First-principles data

crystal & symmetry & case & theory & result & experimental value \\
\hline
BiAl(BO3)2 & C2 & - & DFT (r2SCAN) & heat of formation -2.46 eV/atom & - \\
Sn₄P₃ (tetratin triphosphide) & R-3m & (10-14) surface & DFT (r2SCAN) & γ_surf 0.44 J m⁻² & - \\
Sn₃S₄ & C2/m & - & HSE06+D3 & calculated energy band gap 0.65 eV & - \\
NiDy₂Sb₄ & P-4m2 & (112) surface, ISPIN = 1 & r²SCAN+rVV10 & γ_surf 1.13 J m⁻² & - \\
Pd₈Sb₃ & R-3c & - & DFT (r2SCAN) & B_0 146 GPa & - \\
Hf₃YO & Pm-3m & (211) surface & DFT (r2SCAN) & γ_surf 1.40 J m⁻² & - \\
ThBa₂O₄ & Pbam & - & DFT (r2SCAN) & elongation of the equilibrium crystal shape 1.065; flatness of the crystal's equilibrium form 1.08; surface area fraction of the dominant form on the equilibrium crystal shape 33 %; mean specific surface energy of the Wulff polyhedron 0.75 J m⁻²; E_form (5 nm NP) -3.281 eV/atom; equilibrium crystal shape (ECS) sphericity Ψ 0.93 & - \\
CuAsTe & Pnma & - & DFT (r2SCAN) & heat of formation -0.07 eV/atom & - \\
Ta₂HfN & P4/nmm & (210) surface & DFT (PBEsol) & γ_surf 2.58 J m⁻² & - \\
dolomite-type MgSnB₂O₆ & - & - & DFT (r2SCAN) & V/N 9.6 Å³ per atom & volume = 9.55 Å³/atom (diffraction) \\
kesterite Ag2ZnGeS4 & I-4 & - & DFT (r2SCAN) & high-frequency dielectric constant ε_∞ (r2SCAN) 6.51 & - \\
Ir3Si2 & P-3m1 & interstitial Cl & DFT (r2SCAN) & ΔV_rel(Cl_i) 15.2 Å^3; change in the cell's net magnetic moment due to a single chlorine interstitial 0.00 μB & - \\